{"formula": "Rb5CuSbAs", "sg": "R3m", "xc": "r2SCAN+D3(BJ)+SOC", "electron effective mass [m_e]": 0.22}
{"formula": "SnFCl", "sg": "P4/nmm", "xc": "PBEsol", "volume [Å³/atom]": 19.0, "observed": "SnFCl (Pnma): volume 22.59 Å³/atom (diffraction)"}